Calculated properties

Crystal & Symmetry & Case & Method & Remark & Result & experiment \\
\hline
TiRuIr2Si8 & P2/m & at 4 gigapascals & DFT-PBEsol & - & density of states within about 0.4 eV of the Fermi level 0.388 states/eV per atom & - \\
hexagonal close-packed lithium metal & - & - & DFT-PBEsol & - & bulk modulus 14 GPa & Li (bcc, Im-3m): bulk modulus 11.6 GPa (298 K) \\
B2 MnHg & - & under biaxial strain of +3% in the (111) plane & DFT-PBE & doubtful & energy relative to the unstrained cell 14.95 meV/atom & - \\
PAsO4 & Pnma & -1.6% biaxial strain in the (001) plane & r²SCAN+rVV10 & without LO-TO splitting & top optical phonon 1256 cm⁻¹ & - \\
Ba2AsTaS6 & R-3 & - & DFT-PBE & - & calculated band gap 0.73 eV & - \\
orthorhombic perovskite SRO & - & under biaxial strain of +1.2% in the (100) plane & PET-OMat-S (machine-learned potential) & - & energy relative to the unstrained cell 2.956 meV/atom; mean in-plane stress, positive in tension 3.149 GPa & - \\
chromium dibromide & C2/m & at 1.5 gigapascals & DFT (LDA) & not the ground state; doubtful: it relaxed to a cell whose proportions differ from the given one's by over 8% & largest spin moment on one atom 4.008 μB & - \\
BaCa2Sb2 & P-3m1 & - & RPBE & - & calculated smallest direct gap 1.515 eV & - \\
MoVSe4 & P-6m2 & - & rSCAN & - & largest spin moment on one atom 1.116 μB & - \\
HgPdO2 & Pmna & - & HSE06@PBE & - & calculated band gap 1.15 eV & - \\
K3LiO2 & Pn-3m & - & DFT-PBEsol & - & hole mass (harmonic mean over directions) 3.841 m_e & - \\
MgZn3O4 & Pc & - & PET-OMat-S+D3(BJ) (machine-learned potential) & - & volume 12.1 Å³ per atom & - \\
Hf2TiS6 & C2/m & +2% biaxial strain in the (001) plane, other dimensions held & r²SCAN+D3(BJ) & - & calculated band gap 0.74 eV & - \\
rhombohedral BiAlO3 & - & under biaxial strain of +1% in the (0001) plane & DFT-PBE & - & volume 11.7 Å³ per atom & - \\
Na3As-type sodium antimonide & - & under biaxial strain of -1.5% in the (0001) plane & DFT (r2SCAN) & - & volume 28.3 Å³ per atom & unstrained Na3Sb (P63/mmc): volume 29.48 Å³/atom (diffraction) \\
baddeleyite titania & - & at 7.5 gigapascals & DFT-PBEsol & - & lattice constant a 4.711 Å; lattice constant b 4.845 Å; lattice constant c 4.915 Å; density 4.796 g/cm³; mean distance to the nearest neighbour 1.910 Å; shortest distance from Ti to another atom 1.871 Å & TiO2 (akaogiite, P21/c) at ambient pressure: density 4.72 g/cm³ \\
MgCo6Ga6 & P6/mmm & - & SCAN & doubtful & net moment 0.65 μB per atom & - \\
InGaAl2Se6 & Cm & +2.4% (001) biaxial strain, out-of-plane dimension fixed & DFT (r2SCAN) & - & mean distance to the nearest neighbour 2.442 Å; shortest distance from Se to its first shell of neighbours 2.351 Å; longest distance from Se to its first shell of neighbours 2.720 Å & - \\
Pb3GeO4 & Cm & - & rev-vdW-DF2 & - & mean distance from the Pb site to its 4 nearest neighbours 2.339 Å & - \\
Ti2GeO6 & C222 & +2.4% uniaxial strain along [100] & DFT (LDA) & - & calculated band gap 3.70 eV & - \\
Sr4In2PN & Amm2 & - & MACE-MPA-0 (machine-learned potential) & - & volume 30.0 Å³ per atom & - \\
In2GaAs3 & P3m1 & in the In2GaP3 lattice & hybrid DFT (HSE06) & - & calculated band gap 1.02 eV & - \\
In2GaSb3 & Imm2 & +3.6% [100] uniaxial strain, lateral dimensions fixed & DFT-PBEsol & - & mean distance to the nearest neighbour 2.738 Å; shortest distance from Ga to its first shell of neighbours 2.667 Å; longest distance from Ga to its first shell of neighbours 2.742 Å & - \\
Mn2FeO3 & P2/m & - & DFT-PBE & - & volume 10.5 Å³ per atom & - \\